Simulation summary

Formula	Space group	System	Functional	Atomic volume [Å³/atom]	measured
tetragonal Pd₈Mo	I4/mmm	-	HSE06	15	-
RaN2	C2/c	-	PBEsol	19	-
orthorhombic tungsten aluminum boride	Cmcm	-	r²SCAN+SOC	12	-
hexagonal CuCeGe	P6₃/mmc	-0.8% isotropic strain within the (0001) plane	PET-OMat-S (machine-learned potential)	20	unstrained CuCeGe (P63/mmc): volume 20.97 Å³/atom (diffraction)